Within HSE06, Rb2ZnCl4 [I4/mmm] is found to have a calculated smallest direct gap of 5.057 eV.
Experimentally, ZnSe (P63mc) has a band gap of 2.8 eV (wurtzite, 300 K, direct). Within HSE06, wurtzite zinc selenide [P6_3mc] is found to have a calculated band gap of 2.5 eV.
BiMg2PRb2 [P4mm] was studied in PBEsol, where its bulk modulus equals 23 GPa.
Experimentally, Rh2CoSb (I4/mmm) has an ordered moment of 1.95 μB (single crystal, for Co, 25 K, XMCD sum rules). Rh2CoSb [I4/mmm] was studied in r2SCAN, where its density of states within about 0.2 eV of the Fermi level equals 0.307 states/eV per atom, its mean Fermi velocity equals 6.403 10⁵ m/s, its spin polarisation near the Fermi level equals 5.52 % and its largest spin moment on one atom equals 1.969 μB.